Simulation summary

Within MACE-MPA-0 (machine-learned potential), Nb₃TaMo₄ (space group #123) is found to have a formation energy of -0.14 eV atom⁻¹.

Measurements on unstrained Au (Fm-3m) find a volume of 16.96 Å³/atom (diffraction). Within vdW-DF3-opt2, face-centered cubic gold (uniaxial strain ∥ [110]: +3%) is found to have an atomic volume of 17.6 Å³/atom.